KC4O3SF9 (P-1): theory against experiment

Volume
- calculated, r²SCAN+rVV10: 12.42 Å³/atom
- experiment: 13.14 Å³/atom (173 K, diffraction)